## NbAuB (P-62m, #189)
HSE06 results
remark: doubtful: it includes the strain energy of another functional's geometry
enthalpy of formation: 0.04 eV/atom

## NaPSe2 (R3m, #160)
PBEsol results
remark: doubtful: the gap is so narrow that the bands may be inverted
average electron effective mass: 0.15 mₑ

## Pd2AuSn2 (P3m1), at 3 GPa
revTPSS results
computed E_g: 0.00 eV

## Ti3NbMoSi3 (P4mm), on the lattice of Ti3NbMoAl3
HSE12s results
magnetic moment per atom: 0.23 Bohr magnetons per atom

## TaCu2Al (P4/mmm, #123)
SG4 results
mean atomic volume: 13.9 Å³/atom

## V2CrFe (C2, #5)
HSE06 results
mean atomic volume: 11.7 Å³/atom

## Cd2ZnS2Te (P3m1, #156)
PET-OMAD-S (machine-learned potential) results
remark: without LO-TO splitting
highest optical phonon frequency at Γ: 301 1/cm

## SnHfV2S8 (P2/m), on the lattice of SnHfNb2S8
HSE03 results
largest local magnetic moment (spin contribution): 1.260 μ_B

## Al8Sb5As3 (R3)
AM05 results
enthalpy of formation: -0.07 eV/atom

## Sc2CoAg (P4/mmm), at 1.5 GPa
r2SCAN results
magnetic moment per atom: 0.16 Bohr magnetons per atom

## Ga3NPAs (P3m1)
r2SCAN results
density of states within about 0.2 eV of the Fermi energy: 0.065 states/eV per atom

## VSTe (P-6m2, #187)
r2SCAN+D3(BJ) results
density of states within about 0.2 eV of the Fermi energy: 0.346 states/eV per atom
spin polarization P close to the Fermi level: -10.75 %
largest local magnetic moment (spin contribution): 1.231 μ_B

## ZrNbW4 (F-43m, #216)
HISS results
computed E_g: 0.00 eV

## cubic CdS (F-43m, #216), uniaxially strained by -1% along [001]
PBEsol results
mean atomic volume: 24.6 Å³/atom
measured: unstrained CdS (F-43m): volume = 24.81 Å³/atom (diffraction)

## AgPS (Pnma, #62), (001) in-plane biaxial strain of -1.2%
HSE06 results
computed E_g: 0.91 eV

## Pd2RhAl (P4/mmm, #123)
r2SCAN+rVV10 results
density of states within about 0.2 eV of the Fermi energy: 0.887 states/eV per atom
mean Fermi speed: 3.933 10⁵ m/s

## Sr6ZrO8 (Fm-3m, #225)
MACE-MPA-0 (machine-learned potential) results
bulk modulus B_0: 79 GPa

## rutile GeO2 (P42/mnm), -1% uniaxial strain along [110]
PET-OMat-S (machine-learned potential) results
strain-induced change in total energy: 1.170 meV per atom
σ (uniaxial, tension positive): -3.841 GPa

## AgYTe2 (R3m, #160)
r2SCAN+rVV10 results
mean atomic volume: 35.4 Å³/atom

## Ti4NbWAl6 (C2/m)
r2SCAN-L results
enthalpy of formation: -0.37 eV/atom

## LaCoSi3 (I4mm, #107)
MS1 results
density of states within about 0.2 eV of the Fermi energy: 0.359 states/eV per atom

## KRhSe2 (R3m, #160)
r2SCAN results
remark: without LO-TO splitting
highest optical phonon frequency at Γ: 229 1/cm

## SrGa2SiN4 (I-42m, #121)
HSE06 results
computed E_g: 2.46 eV

## Sr2AsCl (R-3m, #166), (0001) in-plane biaxial strain of +1%
r2SCANh results
computed E_g: 2.23 eV

## Ba3S2Se (P-3m1, #164)
PBEsol results
static dielectric constant ε_0: 14.5

## Mg6HgSe3Te4 (R3m, #160)
HSE06 results
enthalpy of formation: -1.05 eV/atom

## ZrAuIn (P-6m2, #187)
PET-OMAD-S (machine-learned potential) results
elastic stiffness constant C44: 50.92 GPa
highest zone-center phonon frequency of the computed cell: 195.0 1/cm
Poisson's ratio (Hill): 0.307
aggregate compressional wave velocity V_P: 4.085 km/s
transverse elastic wave velocity in the polycrystal: 2.154 km/s
Debye temperature Θ_D from the average sound velocity: 265.2 K

## InGaAl2P4 (P-4m2, #115)
PBEsol results
Debye temperature Θ_D from the average sound velocity: 417.4 K

## HfTa3C4 (Cmmm, #65)
HSE06 results
density of states within about 0.2 eV of the Fermi energy: 0.236 states/eV per atom
G_H: 239.2 GPa
Young's modulus (Voigt–Reuss–Hill average): 576.6 GPa
Poisson's ratio (Hill): 0.205
aggregate compressional wave velocity V_P: 6.760 km/s
transverse elastic wave velocity in the polycrystal: 4.117 km/s

## Li2PtO3 (C2/m, #12), external pressure of 5 GPa
r2SCAN+D3(BJ) results
remark: without LO-TO splitting
highest optical phonon frequency at Γ: 632 1/cm

## Rb2PbAs2 (Ibam, #72)
PBEsol results
remark: doubtful
static dielectric constant ε_0: 16.3

## Al2HfO5 (Cmcm, #63)
r2SCAN results
mean atomic volume: 11.0 Å³/atom